Calculated properties

- chalcopyrite InLiTe2 (space group I-42d), cell and ions relaxed in r2SCAN+rVV10: LC-ωPBE calculated electronic band gap 6.7 eV [observed: band gap 1.46 eV (chalcopyrite)]
- YVO4 (space group I41/amd), on the r2SCAN structure: HISS calculated electronic band gap 5.2 eV [observed: band gap 3.8 eV]
- mullite-type Mn2BiO5: HSE06+D3 calculated electronic band gap 2.9 eV [observed: band gap 1.2 eV (approximate value)]
- TiOBr (space group Pmmn): r2SCANh calculated electronic band gap 1.5 eV [observed: band gap 2.0 eV (single crystal, transmittance edge)]
- skutterudite Fe4CeP12, r2SCAN-optimized structure: r2SCANh calculated electronic band gap 1.1 eV [observed: band gap 0.1 eV (filled skutterudite, NMR)]
- LuPrSe3 (space group Cmcm): LDA (remark: 4f levels left out) calculated electronic band gap 0.2 eV [observed: optical gap 1.56 eV (at an unstated temperature, by diffuse reflectance)]
- alpha-NaVO3 (space group C2/c): revPBE+D3 calculated electronic band gap 3.2 eV [observed: band gap 3.1 eV (powder, 295 K, diffuse reflectance)]
- Cs2Ba3(P2O7)2 (space group P212121): HSE06+D3 calculated electronic band gap 6.8 eV
- Cr2Ca3Si3O12 garnet: r2SCANh calculated electronic band gap 4.8 eV
- Cs2HgSn3S8 (space group P212121): HSE06 calculated electronic band gap 2.9 eV [observed: band gap 2.72 eV (orthorhombic)]
- VInO4 (space group Cmcm): vdW-DF2 calculated electronic band gap 2.7 eV
- CsSbS2 (space group P21/c): HSEsol calculated electronic band gap 2.6 eV